1. tetragonal ordered NbCoSi0.5Ge0.5 (space group No. 115), +1.2% uniaxial strain along [001]: MS-PBEl volume 14.9 Å³ per atom
2. orthorhombic Au2CdGeS4 (space group No. 31): PBE0 calculated band gap 2.71 eV
3. monoclinic ordered Cd0.8Zn0.2S0.2Te0.2Se0.6 (space group No. 5), +0.8% uniaxial strain along [010]: GGA-PBEsol energy relative to the unstrained cell 0.139 meV/atom, uniaxial stress, positive in tension 0.238 GPa
4. cubic Cu7Cd (space group No. 225): GFN1-xTB (tight binding) (remark: without LO-TO splitting) highest zone-center phonon 150 cm⁻¹
5. In8N3As4Sb (space group P3m1): OFR2 (remark: doubtful: it includes the strain energy of another functional's geometry) formation energy 0.00 eV per atom
6. Cd3ZnS4 (space group R-3m): HSE calculated smallest direct gap 1.150 eV
7. Co8NiAg (space group P3m1), +3% biaxial strain in the (11-20) plane, other dimensions held: r²SCAN magnetic moment 1.49 μB per atom
8. MoGe3S4Se4 (space group P3m1): r²SCAN+rVV10 formation energy -0.32 eV per atom
9. cubic KNaMnH6 (space group No. 216): WC electron effective mass 2.26 electron masses
10. trigonal ordered RbPbP0.5As0.5 (space group No. 156): PET-MAD-S 1.6 (machine-learned potential) bulk modulus 24 GPa
11. orthorhombic C4H5NO3 (space group No. 19), at 4 GPa: evGW0@r²SCAN calculated band gap 7.43 eV
12. orthorhombic BaAg2SiS3Se (space group No. 35): r²SCAN volume 23.9 Å³ per atom
13. tetragonal HfZr4C4O (space group No. 139): DFT-LDA (remark: doubtful: it includes the strain energy of another functional's geometry) formation energy -1.41 eV per atom
14. RuNi5Si6 (space group Pmm2): r²SCAN volume 11.6 Å³ per atom
15. MgYAg2 (space group P63/mmc): MACE-MPA-0 (machine-learned potential) shear modulus (Hill average) 28.89 GPa, Young's modulus (Hill average) 75.34 GPa, elastic constant C11 98.09 GPa, elastic constant C12 45.13 GPa, elastic constant C13 42.73 GPa, elastic constant C33 121.0 GPa
16. triclinic C22H10Cl4N2 (space group No. 2), at 4 GPa: PET-MAD-S 1.6+D3(BJ) (machine-learned potential) volume 10.3 Å³ per atom; vs measured: C22H10Cl4N2 (P-1) at ambient pressure: volume 12.57 Å³/atom (174 K, diffraction)
17. Gd2Li2In (space group P4/mbm): HSE density of states within about 0.2 eV of the Fermi level 0.458 states/eV per atom, spin polarisation near the Fermi level -22.76 %, largest spin moment on one atom 7.530 μB
18. orthorhombic AgPt3Cu2Al3 (space group No. 25): GGA-PBEsol density of states within about 0.2 eV of the Fermi level 0.414 states/eV per atom
19. rhombohedral Pb2Ge3Se5 (space group No. 166): r²SCAN50 calculated smallest direct gap 1.849 eV
20. orthorhombic Mg2CdS2Te (space group No. 36), +4.5% biaxial strain in the (001) plane: WC calculated band gap 1.65 eV
21. monoclinic Ge5C7 (space group No. 8): GGA-PBEsol formation energy 0.98 eV per atom
22. tetragonal ordered Ba0.5Sr0.5WO4 (space group No. 82): HSE calculated band gap 6.16 eV
23. YAuO2 (space group P63/mmc), +1% biaxial strain in the (0001) plane, other dimensions held: GGA-PBEsol mean distance to the nearest neighbour 2.080 Å, shortest distance from Au to its first shell of neighbours 2.013 Å, longest distance from Au to its first shell of neighbours 2.013 Å
24. tetragonal La2Rh4FeP3 (space group No. 115): GGA-PBEsol volume 16.5 Å³ per atom